La2CuBiS5 [Ima2, No. 46] / HSE06 / theoretical bandgap energy 2.26 eV
TiNbVW [F-43m, No. 216], at 1.5 GPa / r2SCAN / density of states N(E) averaged over approximately EF ± 0.2 eV 1.594 states/eV per atom / mean Fermi velocity ⟨vF⟩ 3.893 10⁵ m/s
Mg2MnHf3Ir6 [Immm, No. 71] / PBEsol (remark: without LO-TO splitting) / highest Γ-point phonon frequency 322 cm^-1
Ca2AlF8 [C2/m], +3% shear strain between [100] and [010] / r2SCAN+D3(BJ) / density of states N(E) averaged over approximately EF ± 0.4 eV 1.046 states/eV per atom / energy difference ΔE with respect to the unstrained lattice 0.557 meV atom⁻¹ / shearing stress (τ) 0.480 GPa
Ba2AuAs [R-3m, No. 166] / BEEF-vdW / V/N 39.9 A^3/atom
NaCl-type cadmium(II) sulfide, -1% biaxial strain in the (110) plane / LDA / energy difference ΔE with respect to the unstrained lattice 1.738 meV atom⁻¹ / average in-plane normal stress (+ tensile, − compressive) -1.464 GPa
ScGaAlN3 [P3m1, No. 156], +0.75% biaxial strain in the (0001) plane / TM / V/N 9.8 A^3/atom
Cd4Hg2S4TeSe [P1, No. 1] / r2SCAN / cell parameter a 7.392 Å / length of lattice vector b 7.394 Å / unit-cell parameter c 7.406 Å / density 5.942 g/cm³ / average distance from each atom to its closest neighbor 2.579 Å / smallest first-neighbour distance of cadmium 2.533 Å
Bi3SbGe2O10 [P1] / PBEsol / bulk modulus B0 64 GPa
TiTaGaC [P-3m1], on the lattice of HfTaGaC / rev-vdW-DF2 / density of states N(E) averaged over approximately EF ± 0.2 eV 0.344 states/eV per atom
potassium metaborate [I-42d, No. 122] / r2SCAN / density 3.400 g/cm³ / average distance from each atom to its closest neighbor 1.789 Å / cell parameter a 4.852 Å / unit-cell parameter c 6.796 Å / average K-site bond length (4 nearest neighbors) 2.673 Å [expt.: KBO2 (R-3c): density = 2.3 g/cm³ (298 K)]
Cs2MgI3Br [Immm, No. 71] / HSE06 / theoretical bandgap energy 3.83 eV
AuBiOTe [Cmme, No. 67] / r2SCAN / V/N 21.8 A^3/atom
chalcopyrite MgSiAs2 [I-42d], at 2 GPa / r2SCAN (remark: without LO-TO splitting) / highest Γ-point phonon frequency 405 cm^-1
tetragonal barium tungstate, +2% biaxial strain in the (001) plane / HSE06 / theoretical bandgap energy 6.31 eV
Ta4Ge3P [C2, No. 5] / r2SCAN / density of states N(E) averaged over approximately EF ± 0.4 eV 0.647 states/eV per atom / highest zone-center phonon frequency of the computed cell 353.9 cm^-1
Cu2ZnI4 [I-42m, No. 121] / GFN1-xTB (tight binding) / theoretical min. direct gap 2.882 eV [expt.: Cu2ZnI4 (I-42m): band gap = 3.1 eV (film, optical absorption)]
Sn3Ge2SiN8 [R3m, No. 160], at 3 GPa / r2SCAN / volumetric strain -1.303 %
Pb2BO3Br [P321, No. 150] / r2SCAN / hole eff. mass (directional harmonic avg.) 1.113 m_e
Cs3WO3F3 [R3, No. 146] / PBEsol / V/N 21.2 A^3/atom
ZnPS3 [C2/m, No. 12] / HSE06+D3(BJ) / lowest zone-centre optic mode frequency (negative when imaginary) 56.77 cm^-1
Ti2TaAl3 [Cmmm, No. 65] / r2SCAN+SOC / V/N 16.1 A^3/atom
SrMgAsI [R-3m, No. 166] / LDA (remark: doubtful: it includes the strain energy of another functional's geometry) / ΔEf -1.38 eV/atom
Nb5Cu [P4/mmm] / PET-OMat-S (machine-learned potential) (remark: without LO-TO splitting) / highest Γ-point phonon frequency 220 cm^-1
InPbS3 [P-31m] / r2SCAN+D3(BJ) (remark: without LO-TO splitting) / highest Γ-point phonon frequency 320 cm^-1
InAl2P2As [Imm2, No. 44] / r2SCAN / theoretical min. direct gap 1.533 eV
La2Sc2Ge2N [I4/mmm, No. 139] / HSE06 / theoretical bandgap energy 0.00 eV
PtPdAgZn [Pmmm] / HSE06 / lowest zone-centre optic mode frequency (negative when imaginary) 86.92 cm^-1
HfCr5Ga2 [P-4m2, No. 115] / r2SCAN (remark: without LO-TO splitting) / highest Γ-point phonon frequency 352 cm^-1
ZnY2O4 [Fd-3m, No. 227] / MACE-MPA-0 (machine-learned potential) / shear modulus (VRH average) 58.78 GPa / Hill Young's modulus EH 152.8 GPa / C11 196.8 GPa / C12 92.20 GPa / C44 63.55 GPa / Poisson's ratio (Voigt–Reuss–Hill average) 0.300
Mg4Cu4As3P [I4mm, No. 107] / HISS (remark: doubtful) / theoretical min. direct gap 0.974 eV
germanium oxide [Pna2_1, No. 33] / HSEsol / theoretical bandgap energy 5.53 eV [expt.: GeO2 (rutile, P42/mnm): band gap = 4.68 eV]